First-principles data

Sr₂PdAu₃Ga₄ (space group P4̄m2, No. 115) / DFT-r2SCAN / electric field gradient V_zz at Sr: 1.08 ×10²¹ V/m² / (V_xx − V_yy)/V_zz at the Sr site: 0.65 / modulus of the strontium nuclear quadrupole coupling e²Qq/h: 7.97 MHz / highest Sr NQR frequency: 1.28 MHz / electric field gradient V_zz at Pd: 7.29 ×10²¹ V/m² / (V_xx − V_yy)/V_zz at the Pd site: 0.00
Mg₂NiRh (space group P4/mmm, No. 123) / DFT-r2SCAN / Ni 3d orbital occupancy per atom: 9.1 / centre of gravity of the occupied Ni 3d states with respect to the Fermi energy: -1.19 eV / Rh 4d orbital occupancy per atom: 8.9 / centre of gravity of the occupied Rh 4d states with respect to the Fermi energy: -1.97 eV
Ba₂In₂O₅ (space group I4̄2m, No. 121) / DFT-r2SCAN / atomic volume: 17.4 Å³/atom; vs observed: Ba2In2O5 (Ima2): volume = 16.97 Å³/atom (diffraction)
Ac₂Ni₂In (space group Cmmm, No. 65) / DFT-r2SCAN / imaginary part of the interband dielectric function at 3 eV: 13 / imaginary part of the interband dielectric function at 5 eV: 5.0
Fe₃Ni₆Ge (space group P2₁/m, No. 11) / DFT-r2SCAN / electric field gradient V_zz at Ge: 5.38 ×10²¹ V/m² / (V_xx − V_yy)/V_zz at the Ge site: 0.47 / modulus of the germanium nuclear quadrupole coupling e²Qq/h: 25.5 MHz / highest Ge NQR frequency: 4.17 MHz
PbIn₂GaBr₅ (space group Cmc2₁, No. 36) / r²SCAN+rVV10 / atomic volume: 32.5 Å³/atom
Sc₂PdSi₃ (space group Fmmm, No. 69) / DFT-r2SCAN / Re ε_r at 633 nm wavelength: 6.8 / imaginary permittivity ε″ at 633 nm: 22
Sr₂Cu₄GaSn₃ (space group P4̄m2, No. 115) / DFT-r2SCAN / imaginary part of the interband dielectric function at 0.5 eV: 46 / imaginary part of the interband dielectric function at 0.75 eV: 34 / imaginary part of the interband dielectric function at 1 eV: 20 / imaginary part of the interband dielectric function at 1.25 eV: 20 / imaginary part of the interband dielectric function at 1.5 eV: 20 / imaginary part of the interband dielectric function at 2 eV: 9.6
ordered FeAs₀.₅P₀.₅ (space group Pmc2₁, No. 26) / DFT-r2SCAN / maximum integrated spin magnetization within an atomic sphere: 1.63 Bohr magnetons / mean spin-splitting energy over the uppermost 1 eV of the occupied bands: 0.018 eV / mean spin-splitting energy over the first 1 eV of the unoccupied bands: 0.026 eV / E(best non-AM order) − E(best AM order): 39 meV per magnetic atom
Ca₂RuGe₂ (space group C2/m, No. 12) / DFT-r2SCAN / unscreened Drude plasma energy: 2.63 eV / lowest unscreened intraband plasma energy over electric-field directions: 1.97 eV / lowest volume plasmon energy E_p: 15.01 eV / solar absorptance α_s (opaque): 53 % / luminous transmittance T_lum for a 10 nm thin film: 34 % / spectral extent of optical hyperbolicity: 0.00 eV
PdPt₆In (space group P4/mmm, No. 123) / DFT-r2SCAN / D(E_F) with spin-orbit interaction: 1.07 per eV per atom
Ta14WRu (space group Cmmm) / DFT-r2SCAN / Ta 5d contribution to N(E_F) in states per eV per Ta atom: 0.83 / W 5d contribution to N(E_F) in states per eV per W atom: 0.58 / Ru 4d contribution to N(E_F) in states per eV per Ru atom: 0.36